First-principles data

Task: estimate the hybrid DFT (HSE06) result for CuPtF₆ [P1̄] (remark: doubtful).
Answer: computed max. energy gap near E_F 3.574 eV

Task: estimate the B3PW91 result for a substitutional Rh impurity at the Si site in Si₂CN₄ [Aea2] (25% Rh).
Answer: computed max. energy gap near E_F 2.561 eV, computed energy of the lowest unoccupied state relative to the highest occupied state 1.586 eV, net spin magnetization integrated over the cell 1 μB and largest local spin magnetic moment μ_spin 0.506 μB

Task: estimate the hybrid DFT (HSE06) result for ordered Mg₀.₅Cd₀.₅Se [P4̄m2].
Answer: computed max. energy gap near E_F 2.437 eV and computed energy of the lowest unoccupied state relative to the highest occupied state 2.437 eV

Task: estimate the vdW-DF2 result for a substitutional Sr impurity at the Ca site in pyrochlore calcium pyrotantalate (1 in 8).
Answer: computed max. energy gap near E_F 2.290 eV and computed energy of the lowest unoccupied state relative to the highest occupied state 2.290 eV

Task: estimate the hybrid DFT (HSE06) result for Ru substituting for Ge in rutile GeO2 [P42/mnm] (1 in 16).
Answer: computed max. energy gap near E_F 2.769 eV, computed energy of the lowest unoccupied state relative to the highest occupied state 2.769 eV, net spin magnetization integrated over the cell 2 μB and largest local spin magnetic moment μ_spin 1.301 μB
Experimentally, undoped GeO2 (rutile, P42/mnm) has an optical gap of 5.35 eV (direct-allowed transition).

Q: What does PBE0 give for hexagonal YGaO3 [P63cm]?
A: The computed max. energy gap near E_F is 5.482 eV and the computed energy of the lowest unoccupied state relative to the highest occupied state is 5.482 eV.

Task: estimate the DFT (r2SCAN) result for Pb₃S₂Te [P1̄].
Answer: computed max. energy gap near E_F 0.867 eV and computed energy of the lowest unoccupied state relative to the highest occupied state 0.867 eV

Task: estimate the RS-DDH result for K₂H₄CdCr₂O₁₀ [P1̄].
Answer: computed max. energy gap near E_F 5.915 eV and computed energy of the lowest unoccupied state relative to the highest occupied state 5.915 eV

Task: estimate the hybrid DFT (HSE06) result for a substitutional Lu impurity at the Ca site in calcium stannate (CaSnO₃) [R3̄] (12.5% Lu).
Answer: computed max. energy gap near E_F 4.425 eV and computed energy of the lowest unoccupied state relative to the highest occupied state 0.000 eV
Measurements on undoped CaSnO3 (R-3) find a band gap of 4.4 eV (powder, optical absorption).

Q: What does DFT (r2SCAN) give for neutral interstitial O in InGa₅P₃As₃ [Pmm2] (24-atom cell)?
A: The computed max. energy gap near E_F is 1.280 eV and the computed energy of the lowest unoccupied state relative to the highest occupied state is 1.280 eV.

Q: What does optB88-vdW give for LiHfPtAl [F4̄3m]?
A: The computed max. energy gap near E_F is 1.421 eV and the computed energy of the lowest unoccupied state relative to the highest occupied state is 1.421 eV.

Q: What does HSEsol give for a substitutional In impurity at the Y site in Y₃BiO₆ [R3̄] (1 in 12)?
A: The computed max. energy gap near E_F is 3.587 eV and the computed energy of the lowest unoccupied state relative to the highest occupied state is 3.587 eV.

Task: estimate the DD-RSH-CAM result for a substitutional Hf impurity at the Zr site in SrZrP₂O₈ [P1̄] (1 in 4).
Answer: computed max. energy gap near E_F 8.553 eV and computed energy of the lowest unoccupied state relative to the highest occupied state 8.553 eV

Q: What does hybrid DFT (HSE06) give for a substitutional F impurity at the O site (2-fold site) in Al₅N₃O₃ [Pmm2] (1 in 12)?
A: The computed max. energy gap near E_F is 5.098 eV and the computed energy of the lowest unoccupied state relative to the highest occupied state is 0.000 eV.

Q: What does GW (G₀W₀@r2SCAN) give for a substitutional C impurity at the Se site in 2H-tungsten diselenide [P6₃/mmc] (1 in 16)?
A: The computed max. energy gap near E_F is 0.402 eV and the computed energy of the lowest unoccupied state relative to the highest occupied state is 0.402 eV.
When undoped WSe2 (layered bulk crystal, P63/mmc) is measured, the band gap is 1.32 eV (scanning tunnelling spectroscopy).

Q: What does hybrid DFT (HSE06) give for Mg2Cd4S3Se3 [P2/m]?
A: The computed max. energy gap near E_F is 0.868 eV and the computed energy of the lowest unoccupied state relative to the highest occupied state is 0.868 eV.

Q: What does DFT (r2SCAN) give for Sr₂CoNbO₆ [Fm3̄m]?
A: The computed max. energy gap near E_F is 1.568 eV and the computed energy of the lowest unoccupied state relative to the highest occupied state is 1.568 eV.

Q: What does DFT (r2SCAN) give for a substitutional Ba impurity at the Rb site in Rb₂MnBr₄ [I4/mmm] (1 in 8)?
A: The computed max. energy gap near E_F is 3.189 eV and the computed energy of the lowest unoccupied state relative to the highest occupied state is 0.000 eV.

Task: estimate the r2SCAN+D3(BJ)-ATM result for a neutral Ti antisite on the W site in K₂TiWN₄ [I4̄] (40-atom cell).
Answer: computed max. energy gap near E_F 2.220 eV and computed energy of the lowest unoccupied state relative to the highest occupied state 0.000 eV

Q: What does DFT (r2SCAN) give for a substitutional S impurity at the Te site in a sheet of ScTeI (1 in 12)?
A: The computed max. energy gap near E_F is 1.188 eV and the computed energy of the lowest unoccupied state relative to the highest occupied state is 1.188 eV.

Q: What does MS2 give for Mg3N2 [Ia-3]?
A: The computed max. energy gap near E_F is 1.886 eV and the computed energy of the lowest unoccupied state relative to the highest occupied state is 1.886 eV.
In the lab, it shows a band gap of 2.8 eV.

Task: estimate the HSE06+D3(BJ) result for a substitutional P impurity at the S site (site 1 of 6) in HfZrTiS₆ [P3m1] (1 in 24) (remark: doubtful).
Answer: computed max. energy gap near E_F 0.829 eV, net spin magnetization integrated over the cell 0.000 μB and largest local spin magnetic moment μ_spin 0.000 μB

Task: estimate the hybrid DFT (HSE06) result for a neutral In interstitial in InAlN2 [Cm] (32-atom cell).
Answer: computed max. energy gap near E_F 1.278 eV and computed energy of the lowest unoccupied state relative to the highest occupied state 0.000 eV
Measurements on Al0.5In0.5N (alloy, wurtzite, P63mc) find an optical gap of 2.56 eV (film, sputtered on sapphire, degenerate n-type 10^20-10^21 cm-3, Burstein-Moss shifted).

Q: What does HSE06+D3(BJ) give for a substitutional Br impurity at the I site (next to 1 Ca and 2 Cd) in CaCdI₄ [C2/m] (1 in 24)?
A: The computed max. energy gap near E_F is 3.354 eV and the computed energy of the lowest unoccupied state relative to the highest occupied state is 3.354 eV.

Q: What does rVV10 give for P substituting for Te (site 1 of 2) in Al2Te2BrI [Cm] (1 in 12)?
A: The computed max. energy gap near E_F is 1.631 eV and the computed energy of the lowest unoccupied state relative to the highest occupied state is 0.000 eV.

Task: estimate the hybrid DFT (HSE06) result for Li17CoO18 [C2] (middle pair).
Answer: computed max. energy gap near E_F 2.761 eV, computed energy of the lowest unoccupied state relative to the highest occupied state 2.761 eV, net spin magnetization integrated over the cell 8 μB and largest local spin magnetic moment μ_spin 2.668 μB

Task: estimate the DFT (LDA) result for orthorhombic potassium niobate.
Answer: computed max. energy gap near E_F 2.013 eV and computed energy of the lowest unoccupied state relative to the highest occupied state 2.013 eV

Q: What does hybrid DFT (HSE06) give for Rb₂PuCl₆ [P3̄m1] (remark: doubtful)?
A: The computed max. energy gap near E_F is 2.960 eV.

Task: estimate the HSE06+D3(BJ) result for Ge substituting for P in AgPS4 [P-1] (1 in 6).
Answer: computed max. energy gap near E_F 0.773 eV, computed energy of the lowest unoccupied state relative to the highest occupied state 0.272 eV, net spin magnetization integrated over the cell 1 μB and largest local spin magnetic moment μ_spin 0.216 μB

Q: What does LAK give for a substitutional Sb impurity at the Si site in monoclinic Cu₂SiS₃ [Cc] (25% Sb)?
A: The computed max. energy gap near E_F is 1.794 eV and the computed energy of the lowest unoccupied state relative to the highest occupied state is 0.000 eV.
As measured, undoped Cu2SiS3 (Cc) has a band gap of 2.56 eV (powder).

Task: estimate the AM05 result for MgZn₂O₃ [Pm].
Answer: computed max. energy gap near E_F 1.429 eV and computed energy of the lowest unoccupied state relative to the highest occupied state 1.429 eV
Experiment gives MgZn2O3 (alloy, P63mc) a band gap of 3.99 eV (film, optical transmission).

Q: What does r2SCAN+D3(BJ) give for a substitutional Zn impurity at the Hg site in Ag₂HgSiSe₂Te₂ [C2] (1 in 4)?
A: The computed max. energy gap near E_F is 0.468 eV and the computed energy of the lowest unoccupied state relative to the highest occupied state is 0.468 eV.